DFT results

CuPt-type In₀.₅Al₀.₅P | GGA-PBE | calculated smallest direct gap: 1.668 eV [experiment: In0.5Al0.5P (alloy, F-43m): smallest direct gap = 2.69 eV (film, 5 K)]
PtK₂F₆ (101̄0) surface [P3̄m1], 15.3 Å slab | r²SCAN | ionization potential: 6.29 eV
ordered Ga₀.₂₅Al₀.₇₅N (112̄0) surface [P3m1], 6.3 Å slab | HSE06@PBE | electron affinity: 2.95 eV
In₃TeSeS [Cm] | HSE06@PBE | calculated band gap: 0.84 eV
Al₂B₃P₅ (010) surface [Cm], 6.8 Å slab | DFT-LDA | electron affinity: 4.92 eV
zinc-blende MgSe [F4̄3m], I dopant on a Se site, I doping level: 12.5% | PBE+D3(BJ) (remark: doubtful: the moment doesn't fit the electron count, so bands are partly filled on this k-mesh) | calculated widest gap near the Fermi level: 1.792 eV | calculated gap between filled and empty levels: 0.000 eV [experiment: undoped MgSe (zinc blende, F-43m): band gap = 4.05 eV (300 K)]
ordered W₀.₅Mo₀.₅TeS, freestanding sheet | DFT-LDA | calculated band gap: 1.23 eV
Heusler InMnNi₂ (110) surface, 4.3 Å slab | GGA-PBE | density of states within about 0.2 eV of the Fermi level: 0.669 states/eV per atom | spin polarisation near the Fermi level: -15.15 %
Mg4Ni3 [C2/m] | r²SCAN | density of states within about 0.2 eV of the Fermi level: 0.601 states/eV per atom
MoCrSi2 [P21], (001) surface, 9.4 Å film | GGA-PBEsol (remark: doubtful) | density of states within about 0.2 eV of the Fermi level: 0.786 states/eV per atom | largest spin moment on one atom: 1.469 μB
Ru2Ni [P-3m1], (11-20) surface, 3.9 Å film | GGA-PBE | work function: 4.30 eV
ordered KBr₀.₅I₀.₅ (110) surface [P4/mmm], 14.8 Å slab | GGA-PBE | electron affinity: 1.96 eV
ordered Zr₃Co₂Ge₀.₅Si₂.₅ [Cm] | GGA-PBEsol | density of states within about 0.4 eV of the Fermi level: 0.760 states/eV per atom
rock-salt TiN [Fm-3m], Nb substituting for Ti, 12.5% Nb | revTPSS | density of states within about 0.4 eV of the Fermi level: 0.401 states/eV per atom
shandite-type Pb₂Rh₃Se₂ | r²SCAN | density of states within about 0.4 eV of the Fermi level: 0.463 states/eV per atom
ordered Sn₀.₁₂₅Si₀.₃₇₅Ge₀.₅ [P3m1], Bi dopant on a Sn site, 1 out of 4 | GGA-PBEsol | substitution energy: 0.86 eV